First-principles data

Ru3Si (Fm-3m, cubic) / DFT-r2SCAN / theoretical density 10.15 g/cc / mean nearest-neighbor separation 2.601 Å / unit cell dimension a 6.006 Å / average distance from the Ru site to its 8 nearest neighbors 2.601 Å
Sn2VSe5Te (P3m1, trigonal) / LDA+SOC / net spin moment 0.13 μB per atom
Cu2Pt (P-3m1) / DFT-r2SCAN / near-Fermi-level density of states (DOS, window half-width ≈ 0.2 eV) 0.336 states/eV per atom / avg. Fermi velocity vF 8.779 10⁵ m/s / VRH shear modulus G 70.02 GPa / polycrystalline Young's modulus (Hill) 187.5 GPa / elastic constant C11 328.2 GPa / elastic constant C12 137.4 GPa
PbBiAsS5 (P-1, triclinic) / DFT-HSE06 / calculated E_gap 2.40 eV
kotulskite (palladium monotelluride) / DFT-PBEsol / lowest q = 0 optical phonon frequency ν_opt (minus sign if imaginary) 77.96 cm^-1
ScPO4 (scandium phosphate) (Cmcm, orthorhombic) / DFT-HSE06 / calculated E_gap 5.43 eV; vs measured: ScPO4 (I41/amd): optical gap 7.5 eV (powder, exciton peak in VUV luminescence excitation spectrum)
Cu3Au-type Pt3Sn, [110]–[001] shear strain: +3.6% / DFT-r2SCAN / near-Fermi-level density of states (DOS, window half-width ≈ 0.2 eV) 0.291 states/eV per atom / avg. Fermi velocity vF 3.131 10⁵ m/s / E_strained − E_unstrained 4.760 meV per atom / shear stress 2.676 GPa
Zr2Ni4GaSb (P-3m1, trigonal), -2% uniaxial deformation along [1-100] / DFT-PBEsol / near-Fermi-level density of states (DOS, window half-width ≈ 0.2 eV) 0.542 states/eV per atom / E_strained − E_unstrained 3.804 meV per atom / σ (uniaxial, tension positive) -4.111 GPa
GaB2As2Sb (Imm2, orthorhombic) / PET-OMat-S (machine-learned potential) / E_form 0.16 eV/atom
Au5Ge (C2/m, monoclinic) / BEEF-vdW / calculated E_gap 0.00 eV
MgSc2Ge2 (P4/mbm, tetragonal) / OFR2 / near-Fermi-level density of states (DOS, window half-width ≈ 0.2 eV) 0.302 states/eV per atom
MgV5O12 (C2, monoclinic), -1% uniaxial deformation along [100] / MACE-MPA-0 (machine-learned potential) / E_strained − E_unstrained 0.239 meV per atom / σ (uniaxial, tension positive) -0.524 GPa
InGe2Te3 (Immm, orthorhombic), -1.5% (001) biaxial strain / DFT-HSE06 / calculated E_gap 0.00 eV
Rb6H4ClF (C2/m) / DFT-PBEsol (remark: without LO-TO splitting) / ω_max(Γ) 714 cm^-1
GeSi5 (P3m1, trigonal) / LAK (remark: doubtful: it includes the strain energy of another functional's geometry) / E_form 0.04 eV/atom
Mg2LaTaO6 (R-3, rhombohedral) / DFT-r2SCAN / median of the optical transition energies 8.843 eV
MnFe2Al4 (R-3m, rhombohedral), 10 GPa / DFT-PBEsol (remark: doubtful) / relative change in volume ΔV/V0 -6.317 %
C5H8F4N2O (C2/c, monoclinic) / TASK / calculated Eg (direct) 5.651 eV
Mn6FeInO2 (Fm-3m, cubic) / DFT-r2SCAN / volume 13.8 A^3/atom
NaLaTi2O6 (sodium lanthanum titanate) (P4/mmm, tetragonal), -0.8% uniaxial deformation along [110] / DFT-r2SCAN / unit cell dimension a 3.855 Å / unit-cell parameter c 7.845 Å / theoretical density 5.038 g/cc / mean nearest-neighbor separation 2.081 Å / min. La–1NN distance 2.661 Å / first-shell La bond distance (max.) 2.739 Å
Na4GaBr5 (C2/m) / PET-OMat-S (machine-learned potential) / bulk modulus K 19 GPa
ordered Sn0.5Ge0.5TlP2 (Fmm2, orthorhombic) / DFT (LDA) (remark: doubtful: it includes the strain energy of another functional's geometry) / E_form 0.19 eV/atom
Ga5Al3As8 (Amm2) / DFT-HSE06 / calculated E_gap 1.86 eV
TiPtSe4 (P2/m, monoclinic) / rev-vdW-DF2 / volume 21.7 A^3/atom
ordered PbCdS1.5Te0.5 (R3m, rhombohedral) / DFT-r2SCAN / E_form -0.55 eV/atom
Rb2CuBrCl2I (Amm2, orthorhombic) / M08-SO (remark: not the ground state) / maximum local spin moment 0.633 μ_B
NiSe2 (nickel diselenide) (Pbca, orthorhombic) / DFT-r2SCAN (remark: doubtful: it includes the strain energy of another functional's geometry) / E_form -0.25 eV/atom; vs measured: NiSe2 (Pa-3): formation enthalpy -115.5 kJ/mol (298.15 K, direct reaction calorimetry)
LiCu3 (Pm-3m) / HSE12s (remark: doubtful: the k-mesh, or the interpolation on it, may be too coarse) / near-Fermi-level density of states (DOS, window half-width ≈ 0.2 eV) 0.284 states/eV per atom / avg. Fermi velocity vF 10.23 10⁵ m/s
EuPtAl2 (Cmcm, orthorhombic) / HSEsol / near-Fermi-level density of states (DOS, window half-width ≈ 0.2 eV) 0.402 states/eV per atom / spin polarization near the Fermi level 14.64 % / maximum local spin moment 6.954 μ_B
ZrW2Se8 (P-3m1) / r2SCAN+D3(BJ) / E_form -0.35 eV/atom
ordered Sr5N2Se0.5S1.5 (P1, triclinic), -3% biaxial strain parallel to (010), zero out-of-plane strain / r2SCAN+D3(BJ) / effective mass of electrons 0.34 m_e
HfMoSe3Te (Pm) / DFT-HSE06 / near-Fermi-level density of states (DOS, window half-width ≈ 0.4 eV) 0.228 states/eV per atom / spin polarization near the Fermi level 70.20 % / maximum local spin moment 1.961 μ_B